At the HSEsol level, a neutral silicon monovacancy in Lu2Si2O7 in P41212, no. 92 (44 atoms per supercell) shows a calculated maximum bandgap in the neighbourhood of the Fermi energy of 2.998 eV, a calculated highest occupied to lowest unoccupied eigenvalue gap of 2.998 eV, a total magnetization of the cell of 2 Bohr magnetons and a largest single-site spin moment (m_max) of 0.701 Bohr magnetons. In the lab, undoped Lu2Si2O7 (C2/m) shows an optical gap of 7.15 eV (10 K, exciton peak in synchrotron VUV luminescence excitation).
At the PET-OMat-S (machine-learned potential) level, indium on the palladium site (site 2 of 4) in WPd9Zn2 in P4/mmm, no. 123 (1 out of 36) shows a substitutional energy of -1.1 eV.
At the DFT-r2SCAN level, neutral antisite magnesium on the iridium sublattice (6-fold site) in hexagonal Laves phase MgIr2 (36 atoms per supercell) shows a mean outward relaxation of the nearest neighbours around the defect of 0.034 Å and a maximum atomic displacement in the host lattice of 0.060 Å.
According to DFT-PBEsol, ScGaAl (001) in Pnma, no. 62 (film thickness 7.9 Å) has an electron work function of 3.4 eV.
According to PBEsol+D3(BJ), an atomically thin sheet of As in P-3m1, no. 164 (1L) has an ionisation energy of 5.4 eV.
According to BLYP, Cu2P (111) in Fm-3m, no. 225 (film thickness 6.2 Å) has an electron work function of 4.8 eV.
According to DFT-PBEsol, FePd3 in C2/m, no. 12 (remark: doubtful: it relaxed to a cell whose proportions differ from the given one's by over 8%) has an electronic DOS in a window of about ±0.4 eV centered on the Fermi energy of 0.897 states/eV per atom, a spin polarisation near the Fermi level of -36.37 % and a largest single-site spin moment (m_max) of 3.294 Bohr magnetons. In the lab, FePd3 (Cu3Au type, Pm-3m) shows an ordered moment of 2.7 μB (for Fe).
At the DFT (LDA) level, the (100) surface of BaPdAlSi2 in I-4m2 (4.3 Å film) shows an electron work function of 3.0 eV.
According to DFT-HSE06, germanium on the gallium site in ordered In0.5Ga0.5AlO3 in R3m, no. 160 (1 out of 4) has a calculated maximum bandgap in the neighbourhood of the Fermi energy of 3.296 eV and a calculated highest occupied to lowest unoccupied eigenvalue gap of 0.000 eV.
At the DFT-PBEsol level, ordered In0.5Al0.5P0.5Sb0.5 in P3m1, no. 156 shows an elastic modulus C44 of 21.65 GPa, a ν (Hill average) of 0.302, a H_V (empirical estimate) of 3.935 GPa, a polycrystalline longitudinal sound velocity of 4.514 km s⁻¹, a polycrystalline transverse sound velocity of 2.402 km s⁻¹ and a θ_D from elastic constants of 266.1 K.
According to TM, IrRhPd (10-11) in P-3m1, no. 164 (film thickness 9.2 Å) (remark: doubtful: it includes the strain energy of another functional's geometry) has a γ_surf of 2.6 J/m^2.
At the DFT-HSE06 level, a (11-20) thin film of VTlF2 (with a thickness of about 10 Å, orientation given in the ordered crystal's own axes) shows a magnetic moment per atom of 0.8 Bohr magnetons per atom.
According to EAM (force field), Zr2NiAu3Al2 in P3m1, no. 156 has an elastic modulus C44 of 19.28 GPa and a ν (Hill average) of 0.458.
According to r2SCAN+rVV10, arsenic on the carbon site in HgCN2 in P21/c, no. 14 (1 out of 8) has a calculated maximum bandgap in the neighbourhood of the Fermi energy of 1.268 eV and a calculated highest occupied to lowest unoccupied eigenvalue gap of 0.512 eV.
According to PBEsol+DMFT, ordered Mn2Ga0.5Al2.5 (100) in C2/m, no. 12 (film thickness 5.9 Å) has a calculated bandgap of 0.0 eV.
According to mBEEF, a neutral Al-on-P antisite (site 2 of 2) in Al5P3Sb2 in Imm2 (50-atom cell, from the pure elements) (remark: doubtful: it includes the strain energy of another functional's geometry) has a defect formation enthalpy ΔH_f of 3.9 eV.
According to EAM (force field), Ta in Im-3m, no. 229 has a V/N of 18 Å^3/atom. In the lab, it shows a volume of 18.01 Å³/atom (diffraction).
According to r2SCAN+D3(BJ), Sb substituting for P (site 2 of 2) in HgP2 in Cm (1 in 24) has a cell parameter a of 5.693 Å, a b of 3.289 Å, a lattice parameter c of 7.642 Å, a mean dopant-site bond length (CN = 3) of 2.562 Å and a ΔV_atom/V_atom of 2.042 %.
At the MS-PBEl level, TiNbSi4 (110) in C2/m, no. 12 (film thickness 10.2 Å) (remark: doubtful: it includes the strain energy of another functional's geometry) shows a γ_surf of 1.7 J/m^2.
According to EAM (force field), the (100) surface of PtPd3Ni4 in I4/mmm (3.8 Å film) has a γ_surf of 1.9 J/m^2.
According to PBEsol0, neutral oxygen at an interstitial site in ordered W0.5Mo0.5S1.25Te0.75 in P3m1, no. 156 (48 atoms per supercell) (remark: doubtful: the cells may differ in a second way, such as a distortion that only some of them made, so their differences needn't come from the stated change) has a calculated maximum bandgap in the neighbourhood of the Fermi energy of 0.535 eV and a calculated highest occupied to lowest unoccupied eigenvalue gap of 0.535 eV.
According to r2SCAN+rVV10, the (001) surface of La2NiAgZn in P21/m (20.7 Å film) has a γ_surf of 0.9 J/m^2.
At the BEEF-vdW level, Hf2Nb3TiC6 (100) in C2/m, no. 12 (film thickness 4.8 Å) shows an electronic DOS in a window of about ±0.2 eV centered on the Fermi energy of 0.610 states/eV per atom.
At the DFT-PBEsol level, BaCaPb (001) in Pnma, no. 62 (film thickness 9.6 Å) shows a γ_surf of 0.6 J/m^2.